DFT results

cubic SrTiO$_{3}$ (Pm$\bar{3}$m) (-1% uniaxial deformation along [001]) was studied in LDA (remark: without LO-TO splitting), where its highest zone-center phonon frequency equals 582 cm⁻¹. Measurements on unstrained SrTiO3 (cubic perovskite, Pm-3m) find a highest zone-centre phonon of 546.1 cm⁻¹ (single crystal, 300 K, FTIR reflectivity).

Within LDA, B2 MgAg (remark: without LO-TO splitting) is found to have a highest zone-center phonon frequency of 217 cm⁻¹.

Within PET-OMat-S (machine-learned potential), KLiSnN2 (P-4m2) (remark: without LO-TO splitting) is found to have a highest zone-center phonon frequency of 524 cm⁻¹.

β-MoGe$_{2}$ (+1% biaxial strain parallel to (001)) was studied in PBE (remark: without LO-TO splitting), where its highest zone-center phonon frequency equals 255 cm⁻¹.

WHfS$_{4}$ (Cmmm) was studied in PET-OMAD-S (machine-learned potential) (remark: without LO-TO splitting), where its highest zone-center phonon frequency equals 449 cm⁻¹.

A sheet of SnSSe was studied in PBE+D3(BJ) (remark: without LO-TO splitting), where its highest zone-center phonon frequency equals 323 cm⁻¹.

antifluorite Na$_{2}$Te (+2.4% uniaxial deformation along [111]) was studied in PBE (remark: without LO-TO splitting), where its highest zone-center phonon frequency equals 149 cm⁻¹.

Sc$_{4}$GaN$_{5}$ (R$\bar{3}$m) (with the lattice vectors of Sc$_{4}$InN$_{5}$) was studied in PBEsol (remark: without LO-TO splitting), where its highest zone-center phonon frequency equals 619 cm⁻¹.